Calculated properties

* β-divanadium nitride: r2SCAN, from the optical spectrum plasma energy of the free electrons 3.52 eV
* Cs3Ag7 [Cmmm]: DFT (r2SCAN) product of λ and the phonons' mean square energy 19.6 meV², logarithmic mean energy of the phonons that couple in r2SCAN, with any correction for spin-orbit coupling 6.3 meV
* spiroffite-type Co2Te3O8: r2SCAN+U+rVV10 energy of formation -1.24 eV per atom [expt.: formation enthalpy = -1514 kJ/mol (powder, 298.15 K, acid-solution calorimetry in 5 N HCl)]
* ZrMn4Si2 (zirconium manganese silicide) [P4_2/mnm, #136], (211)-oriented surface: DFT (r2SCAN) work function 4.19 eV